DFT results

HP-clinoenstatite magnesium metasilicate, -2.25% biaxial (001) strain at constant perpendicular cell length; HSE06 (remark: without LO-TO splitting); highest-frequency Γ mode without LO–TO splitting: 1107 cm⁻¹; vs experiment: unstrained MgSiO3 (R-3): highest zone-centre phonon = 802 cm⁻¹ (powder, 293 K, Raman spectroscopy)
cobalt phosphoselenide in P213; r2SCAN+rVV10; volume per atom: 14.4 Å³/atom
C2MgMnO6 in R-3, -1.5% biaxial (10-10) strain at constant perpendicular cell length; PBEsol; maximum atom-resolved spin moment: 4.306 μ_B; E_strain: 3.568 meV atom⁻¹; mean in-plane stress σ∥ (positive = tensile): -4.087 GPa
Mg3Zn4O7 (magnesium zinc oxide) in R3m; rigid-ion Morse (force field); lowest optical-branch frequency at the BZ center (negative for an imaginary mode): 41.76 cm⁻¹
calcium difluoride in Fm-3m, applied [001]–[110] shear of +3.38%; optB88-vdW; calculated band gap: 7.30 eV; vs experiment: unstrained CaF2 (fluorite, Fm-3m): band gap = 12.0 eV
lutetium disilicate in Fd-3m; r2SCAN; volume per atom: 9.8 Å³/atom; vs experiment: Lu2Si2O7 (C2/m): volume = 12.51 Å³/atom (293 K, diffraction)
AlB2N3 in I-4m2, +1% equibiaxial strain in (001); r2SCAN; lowest optical-branch frequency at the BZ center (negative for an imaginary mode): 348.7 cm⁻¹; average lattice thermal conductivity at 300 K: 154.7 W/(m·K); lattice thermal conductivity κ⊥ (normal to c) at 300 K: 179.4 W/(m·K); directionally averaged lattice thermal conductivity at 300 K without isotope scattering: 165.8 W/(m·K)
Na2FeO2 (sodium iron oxide) in P-3m1; TASK (remark: not the ground state); total magnetic moment per atom: 0.94 μ_B/atom